Computed values

Within r²SCAN, tetragonal InAl4P5 in I-4 is found to have a net moment of 0.0 μB/atom.
La2NiMnO6 in I4/m was studied in GGA-PBE, where its net moment equals 0.5 μB/atom. Experiment gives La2NiMnO6 (B-site ordered monoclinic double perovskite, P21/c) a saturation moment per atom of 0.425 μB (ceramic, 10 K, SQUID-VSM magnetometry).
Within r²SCAN, orthorhombic CuZn2AlPo4 in Pmn21 is found to have a net moment of 0.0 μB/atom.
orthorhombic Rb2AuTaSe4 in Fddd was studied in GGA-PBE, where its net moment equals 0.0 μB/atom.